First-principles data

## Os$_{4}$ThSb$_{12}$ (space group Im-3), (3 0 1)-oriented surface
r2SCAN meta-GGA results
remark: may be polar
surface energy: 1.19 J/m2

## Ir$_{5}$Si$_{3}$ (space group R-3m)
r2SCAN meta-GGA results
shear modulus: 108 GPa
Young's modulus: 285 GPa

## Bi$_{2}$InRh$_{3}$ (space group P-6c2)
rev-vdW-DF2 results
volume: 20.9 Å³/atom

## GdMnFeO5 (space group Pbam)
r2SCAN meta-GGA results
magnetic moment: 0.62 μB/atom

## RuMg$_{2}$Y$_{2}$ (space group I4/mmm)
r2SCAN meta-GGA results
density: 4.59 g/cm³
energy above competing phases: -9 meV/atom
cohesive energy: 3.84 eV/atom
states at Fermi level: 0.46 per eV per atom

## V$_{3}$Nb$_{5}$Ba$_{2}$O$_{12}$ (space group Cmmm), double counting: fixed, kelvin: 600
r²SCAN+DMFT at 600 K with a fixed double counting results
magnetic ions' share of the states at the poorer edge of the gap by DMFT, taken as 0 if there is no gap or a wide band sets it: 0.00 %

## Gd$_{2}$Ba$_{2}$O$_{5}$ (space group P4mm)
r2SCAN meta-GGA results
density: 6.52 g/cm³
energy above competing phases: 105 meV/atom
cohesive energy: 6.14 eV/atom

## Ba3ZrSnO6 (space group R-3c)
r2SCAN meta-GGA results
volume: 17.8 Å³/atom

## SrBaPH (space group P2$_{1}$/c)
r²SCAN+rVV10 results
calculated least direct gap: 1.66 eV

## VTi$_{2}$MgLiC$_{2}$O$_{3}$ (space group R3m)
r2SCAN meta-GGA results
shear modulus: 98 GPa
Young's modulus: 248 GPa

## Sn$_{4}$Tl$_{3}$CsS$_{6}$ (space group P2$_{1}$)
r²SCAN+rVV10 results
calculated least direct gap: 1.26 eV

## In2AsP (space group P-4m2)
r²SCAN+rVV10 results
magnetic moment: 0.00 μB/atom

## Re$_{2}$NbTa$_{2}$ (space group I4/mmm)
r2SCAN meta-GGA results
magnetic moment: 0.00 μB/atom

## TlInGaI3 (space group P21/m)
r²SCAN+rVV10 results
magnetic moment: 0.00 μB/atom

## V$_{2}$TiO$_{7}$ (space group C2/c)
r²SCAN+U results
magnetic moment: 0.00 μB/atom

## AlRhFeTi (space group P4$_{2}$/mmc)
r2SCAN meta-GGA results
formation energy: -0.72 eV/atom

## Bi13O20 (space group I23)
r2SCAN meta-GGA results
remark: the magnetic order is undecided
largest atomic moment: 0.19 μB
magnetisation: 0.02 T
lead of parallel spins over the best other order: 0.0 meV per magnetic atom

## O3-FeNaO$_{2}$
r²SCAN+U results
magnetic moment: 0.00 μB/atom
lab value: saturation moment per atom = 1.25 μB (in a saturating field, pulsed-field magnetization to 25 T)

## Ga$_{2}$PtPd (space group P-3m1)
r2SCAN meta-GGA results
volume: 16.8 Å³/atom

## LiErSe2 (space group R-3m)
r2SCAN meta-GGA results
formation energy: -1.96 eV/atom

## Lu2TiO5 (space group Cmcm)
r2SCAN meta-GGA results
remark: without LO-TO splitting
highest zone-center phonon: 756 cm-1

## Au$_{2}$BaSiSe$_{4}$ (space group I222)
HSE06 with spin-orbit coupling where it matters, averaged at 300 K, over all directions results
mean hole mass in HSE06: 0.42 mₑ

## Fe$_{2}$SrO$_{4}$ (space group P2$_{1}$/c)
r2SCAN meta-GGA results
magnetic moment: 0.00 μB/atom

## LiB (space group P6$_{3}$/mmc)
r2SCAN meta-GGA results
density: 1.36 g/cm³
energy above competing phases: 22 meV/atom
cohesive energy: 4.10 eV/atom
states at Fermi level: 0.17 per eV per atom

## Sc17Ti18N36 (space group C2/m)
r²SCAN, for the best-conducting or the mean polarisation results
energy of the lowest plasmon for the best-conducting or the mean polarisation: 1.84 eV

## La12TiV13O42 (space group P1)
r2SCAN meta-GGA results
shear modulus: 91 GPa
Young's modulus: 234 GPa

## Heusler Fe2TiSn (space group Fm-3m)
r2SCAN meta-GGA results
density: 8.01 g/cm³
energy above competing phases: 69 meV/atom
cohesive energy: 4.43 eV/atom
states at Fermi level: 0.55 per eV per atom

## Co$_{2}$CaO$_{4}$ (space group P2$_{1}$/m)
r²SCANh results
band gap by r2SCANh: 3.26 eV

## TaNaO$_{3}$ (space group R3c)
r²SCAN, of the electrons alone, at long wavelengths results
birefringence: 0.006
refractive index: 2.146

## AlSc$_{3}$O (space group Pm-3m), spin-orbit: if heavy
isotropic Eliashberg theory in r²SCAN results
superconducting temperature by isotropic Eliashberg theory: 0.5 K

## Zn$_{2}$Mo (space group P6$_{3}$/mmc)
r²SCAN with the coupling to phonons results
Sommerfeld coefficient γ in r2SCAN: 4.93 mJ/(mol K²)

## Al$_{4}$VTiB$_{12}$ (space group P6mm)
isotropic Eliashberg theory in PBEsol results
superconducting temperature by isotropic Eliashberg theory: 2.7 K